Simulation summary

Crystal & Space group & Case & Theory & Total magnetic moment per atom [μ_B/atom] & expt. \\
\hline
MgMnO$_{3}$ ilmenite & - & - & GGA-PBEsol & 0.0 & - \\
LiVF3 & R-3 & -4.5% biaxial strain in the (0001) plane, other dimensions held & GGA-PBEsol & 0.0 & - \\
K$_{2}$TlRuF$_{6}$ & Fm$\bar{3}$m, cubic & - & GGA-PBE & 0.1 & - \\
MoVS$_{4}$ & P$\bar{6}$m2, hexagonal & -1.2% isotropic strain within the (0001) plane & optB88-vdW & 0.1 & - \\
Cu$_{4}$O$_{3}$ & I4$_{1}$/amd, tetragonal & +1.2% isotropic strain within the (001) plane & DFT-LDA & 0.1 & - \\
Mg$_{14}$CuCoO$_{16}$ & P4/mmm, tetragonal & - & GGA-PBEsol & 0.1 & - \\
Ti$_{3}$VS$_{5}$Se$_{3}$ & P3m1, trigonal & - & GGA-PBE & 0.1 & - \\
Cd$_{3}$Ni$_{3}$B$_{4}$O$_{12}$ & R3, rhombohedral & - & PBE+U & 0.1 & - \\
Co5Cu3 & P-6m2 & +1.2% biaxial strain in the (0001) plane & AM05 & 1.0 & - \\
CrNiAs & P-62m & +4.5% shear strain between [11-20] and [1-100] & revPBE & 1.0 & CrNiAs (P-62m): net moment 0.37 μB/atom (at 4.2 K, from magnetisation, by an Arrott plot, on a polycrystal) \\
Hf2CoNiSi2 & R3m & -0.5% uniaxial strain along [0001] & revTPSS & 0.1 & - \\
MoCo & R-3m & +1.5% biaxial strain in the (0001) plane & r²SCAN & 0.0 & - \\